At the PET-OMat-S (machine-learned potential) level, NbSi2TiY2 (P-4m2, #115) shows an elastic constant C44 of 54.08 GPa and a Poisson's ratio (Hill average) of 0.301.
According to PET-OMat-S (machine-learned potential), GaInNa2Te4 (I-42m, #121) has an elastic constant C44 of 2.78 GPa, a Poisson's ratio (Hill average) of 0.384, a longitudinal speed of sound in a polycrystal of 2.746 km/s, a transverse speed of sound in a polycrystal of 1.192 km/s and an elastic Debye temperature of 119.8 K.
At the HSE06 level, Cu2Eu3Mg2P4 (P-3m1, #164) shows an elastic constant C44 of 48.25 GPa, a largest spin moment on one atom of 6.954 μB, a Poisson's ratio (Hill average) of 0.197, a longitudinal speed of sound in a polycrystal of 4.888 km/s, a transverse speed of sound in a polycrystal of 3.004 km/s and an elastic Debye temperature of 355.9 K.
At the PET-OMat-S (machine-learned potential) level, Cl6KMo (R-3, #148) shows an elastic constant C44 of 3.76 GPa, a Poisson's ratio (Hill average) of 0.292, a longitudinal speed of sound in a polycrystal of 2.085 km/s, a transverse speed of sound in a polycrystal of 1.131 km/s and an elastic Debye temperature of 119.2 K.
According to PET-OMAD-S (machine-learned potential), AlCa2Mg3 (R-3m, #166) has an elastic constant C44 of 19.88 GPa, a Poisson's ratio (Hill average) of 0.244, a longitudinal speed of sound in a polycrystal of 5.488 km/s, a transverse speed of sound in a polycrystal of 3.192 km/s and an elastic Debye temperature of 357.5 K.
At the HSE06 level, AgI6Na2Y (R3, #146) shows an elastic constant C44 of 3.32 GPa, a Poisson's ratio (Hill average) of 0.316, a longitudinal speed of sound in a polycrystal of 1.984 km/s, a transverse speed of sound in a polycrystal of 1.028 km/s and an elastic Debye temperature of 99.94 K.
At the PBEsol level, CuF6Ti (Fm-3m, #225) shows an elastic constant C44 of 20.47 GPa, a largest spin moment on one atom of 0.781 μB, a Poisson's ratio (Hill average) of 0.398, a longitudinal speed of sound in a polycrystal of 6.111 km/s, a transverse speed of sound in a polycrystal of 2.516 km/s and an elastic Debye temperature of 348.9 K.
According to PBEsol, CuAu-ordered CuInTe2 has an elastic constant C44 of 27.74 GPa, a Poisson's ratio (Hill average) of 0.325, a longitudinal speed of sound in a polycrystal of 3.585 km/s, a transverse speed of sound in a polycrystal of 1.827 km/s and an elastic Debye temperature of 196.9 K. In the lab, CuInTe2 (I-42d) shows a longitudinal speed of sound of 3.52 km/s (at room temperature, by ultrasonic pulse-echo, on a polycrystal) and a transverse speed of sound of 1.85 km/s (at room temperature, by ultrasonic pulse-echo, on a polycrystal). In the lab, CuInTe2 (chalcopyrite, I-42d) shows a Debye temperature of 195 K. In the lab, CuInTe2 (I-42d) shows a Poisson's ratio of 0.313.